Calculated properties

r2SCAN+D3(BJ) gives Hg2SeTe (Pmc21) (remark: doubtful: it includes the strain energy of another functional's geometry) an energy of formation of -0.2 eV per atom. PBE+D3(BJ) predicts that vanadium at the Sn position in SnPtS2Se2 (P3m1, #156) (substitution level 1/4) (remark: doubtful: the moment doesn't fit the electron count, so bands are partly filled on this k-mesh) has a theoretical gap between filled and empty levels of 0.000 eV. PBE+D3(BJ) predicts that Bi substituting for Mo (next to 6 Se) in Mo2Se3Te (P3m1) (1 in 8) has a lattice constant a of 3.446 Å, a lattice constant c of 12.71 Å, a mean distance from the doped site to its 6 nearest neighbours of 2.770 Å and a change in volume per atom of 4.905 %. Experiment gives bulk SiO2 (quartz, P3121) a band gap of 9.0 eV (approximate). DFT-HSE06 gives the α-cristobalite SiO2 (001) surface (P4_12_12, #92) (t_film = 8.8 Å) a theoretical band gap of 5.4 eV. DFT-r2SCAN gives K4CdP2 (R-3m, #166) an elastic constant C44 of 5.57 GPa, a Poisson's ratio (Hill average) of 0.290, a longitudinal speed of sound in a polycrystal of 3.672 km/s, a transverse speed of sound in a polycrystal of 1.998 km/s and an elastic Debye temperature of 200.8 K. DFT-PBEsol predicts that Cu at the Ni position (Cu_Ni) in Co3NiSi4 (R3, #146) (substitution level 1/4) has a substitution energy of 1.5 eV. DFT-PBEsol gives NaGaGe2O6 (C2/c) a hole mass (harmonic mean over directions) of 3.711 m_e. DFT (LDA) gives a neutral Te-on-In antisite in InGaSeTe (R3m) (under +1% of biaxial strain in the (0001) plane (on the ordered crystal's own axes), 28-atom cell, from the pure elements) (remark: doubtful: it includes the strain energy of another functional's geometry) a defect formation energy of 1.9 eV. DFT-PBEsol gives the Nb4CoSi (101) surface (P4/mcc, #124) (t_film = 3.9 Å) a density of states within about 0.2 eV of the Fermi level of 1.075 states/eV per atom. HSE06@PBE gives the HfOS (001) surface (P2_13, #198) (t_film = 11.3 Å) an electron affinity of 2.4 eV. DFT-r2SCAN predicts that Zr substituting for La in LaB6 (Pm-3m) (1 in 4) has a substitution energy of 3.3 eV. In the lab, InSbNi2O6 (R3) shows an ordered moment of 1.89 μB (trigonal corundum-related Ni3TeO6 type, for Ni, 1.7 K, neutron powder diffraction). DFT-PBE gives InSbNi2O6 (R3) (remark: not the ground state) a largest spin moment on one atom of 1.579 μB. DFT-HSE06 gives SrTiGeO5 (P2_1/c, #14) a theoretical widest gap near the Fermi level of 4.591 eV and a theoretical gap between filled and empty levels of 4.591 eV. PBE+D3(BJ) gives Br substituting for Se in Mg4SSeTe2 (Pm) (1 in 4) (remark: doubtful: it includes the strain energy of another functional's geometry) a substitution energy of 1.3 eV. DFT-PBEsol gives MnSbSe2I (C2/m, #12) a net moment of 1.0 μB per atom. DFT-PBEsol predicts that Zr2Ta3 (R-3m, #166) has a density of states within about 0.4 eV of the Fermi level of 1.523 states/eV per atom. DFT-PBE predicts that the PdSe2 (001) surface (Pa-3, #205) (t_film = 12.5 Å) has a mean distance to the nearest neighbour of 2.479 Å, a distance between the film's outermost nuclei of 11.09 Å and a shortest distance between two atoms of 2.408 Å. DFT-PBEsol gives a neutral Sn vacancy (site 1 of 2) in MgZnSn2O6 (R3) (40-atom cell) a net spin moment of the cell of 4 μB and a largest spin moment on one atom of 0.471 μB. DFT-PBEsol gives NbTaTi2O8 (C2/m, #12) (remark: doubtful: the cell and its end members may not have kept one structure) an energy of mixing from NbTi3O8 and NbTa3O8 in the C2/m structure of -20.30 meV/atom. PBE0 gives the YScInN3 (100) surface (Imm2, #44) (t_film = 10.0 Å) an electron affinity of 3.1 eV. PBE+D3(BJ) predicts that HfSeS (P2/m, #10) has a volume of 23 Å³ per atom. DFT-PBE predicts that a neutral Cl vacancy (site 1 of 3) in Tl5RbCl5Br (Pmmm) (24-atom cell, from the pure elements) has a defect formation energy of 3.2 eV. RPBE predicts that KNaSbNbO6 (F-43m, #216) has a mean electron mass of 0.33 electron masses. DFT-PBEsol predicts that the InGaSb2 (100) surface (Pmn2_1, #31) (t_film = 4.4 Å) has an electron affinity of 3.8 eV.